First-principles data

| formula | space group | case | theory | remark | result | experiment |
|---|---|---|---|---|---|---|
| hexagonal CsVF4 | P-62m, hexagonal | - | PBEsol | - | E_form -2.90 eV per atom | - |
| orthorhombic Rb2MnS2 | Ibam, orthorhombic | barium at the rubidium position, 25% Ba | PBE | - | M_tot per cell 9 μ_B; maximum atom-resolved spin moment 3.761 μ_B | - |
| orthorhombic RuCuBC | Amm2, orthorhombic | (010) slab, 5.3 Å film | PBEsol | - | E_vac − E_F 5.06 eV | - |
| trigonal TaCo2Cu | P3m1, trigonal | (11-20) slab, 5.3 Å film | PBEsol | - | ⟨d_NN⟩ 2.395 Å; height difference between the highest and lowest nuclei in the film 4.122 Å; min. internuclear distance 2.298 Å | - |
| rhombohedral cesium hexafluorobromate (CsBrF6) | R-3, rhombohedral | (11-20) slab, 4.0 Å film | PBE+D3 | doubtful: it includes the strain energy of another functional's geometry | specific surface energy 0.16 J/m^2 | - |
| monoclinic Sn2Ge3Se2Te2S | Cm, monoclinic | - | PBEsol | - | E_form -0.23 eV per atom | - |
| monoclinic Ti2BC | P21/m, monoclinic | - | r2SCAN | - | average volume per atom 10.5 Å3/atom | - |
| monoclinic Mo3Co3SnGeSi2 | Pm, monoclinic | - | PBEsol | - | E_form -0.15 eV per atom | - |
| zinc-blende beryllium sulfide | F-43m, cubic | (110) slab, 20.7 Å film | HSE06@PBE | - | E_vac − E_VBM 7.06 eV | - |
| BiInH6 | P4/mmm | neutral Li interstitial, 32-atom cell, from the pure elements | PBEsol | - | formation energy E_f -1.03 eV | - |
| FeCo3PtNi3 | Pmm2 | - | PBEsol | - | E_form -0.03 eV per atom | - |
| monoclinic Y2Sc3InN6 | C2/m, monoclinic | neutral indium on the yttrium site, 24-atom cell, from the pure elements | MACE-MPA-0 (machine-learned potential) | - | formation energy E_f 3.88 eV | - |
| hexagonal Ti5Ge3 | P63/mcm, hexagonal | neutral titanium vacancy defect (8-fold site), 32-atom cell | r2SCAN | - | average DOS within approximately ±0.4 eV of the Fermi level 0.701 states/eV per atom | - |
| orthorhombic HfTiN | Cmmm, orthorhombic | (100) slab, 10.4 Å film | PBEsol | - | average DOS within approximately ±0.2 eV of the Fermi level 0.659 states/eV per atom | - |
| monoclinic Sc2Ti2O7 | C2/m, monoclinic | - | LDA | - | E_form -3.66 eV per atom | - |
| trigonal barium magnesium niobate (Ba3MgNb2O9) | P-3m1, trigonal | neutral barium vacancy defect (site 1 of 2), 30-atom cell, from the pure elements | LDA | doubtful: it includes the strain energy of another functional's geometry | formation energy E_f 10.49 eV | - |
| Sr2SnTiO6 | P4/mmm | - | MACE-MPA-0 (machine-learned potential) | - | average volume per atom 13.0 Å3/atom | - |
| cubic Hf4C3N | Pm-3m, cubic | - | LDA | - | average DOS within approximately ±0.4 eV of the Fermi level 0.177 states/eV per atom; Voigt–Reuss–Hill shear modulus 211.8 GPa; Hill Young's modulus E_H 507.0 GPa; HfC–HfN mixing energy (Fm-3m endmembers as reference) -52.01 meV atom⁻¹; Voigt-Reuss-Hill Poisson ratio ν_VRH 0.197; polycrystalline P-wave velocity 6.457 km s⁻¹ | - |
| chalcopyrite-type zinc tin antimonide | - | (110) slab, 4.4 Å film | HSE06 | - | computed E_g (direct) 1.354 eV | bulk ZnSnSb2 (I-42d): band gap 0.4 eV |
| HfZrS2Se2 | Cm | sheet, 1 layer | r2SCAN+D3(BJ) | - | computed band-gap energy 1.07 eV | - |
| trigonal Sn2Si3C4Ge | P3m1, trigonal | - | LDA | - | average DOS within approximately ±0.2 eV of the Fermi level 0.108 states/eV per atom | - |
| 1T-tin diselenide | P-3m1, trigonal | 2D slab, 1 layer | r2SCAN+D3(BJ) | - | E_vac − E_VBM 6.33 eV | - |
| trigonal GaAlN2 | P3m1, trigonal | - | PBEsol | - | average volume per atom 10.9 Å3/atom | - |
| monoclinic FeNiI4 | P21/m, monoclinic | 2D slab, 1 layer | rVV10 | - | magnetic moment 1.00 μ_B/atom | - |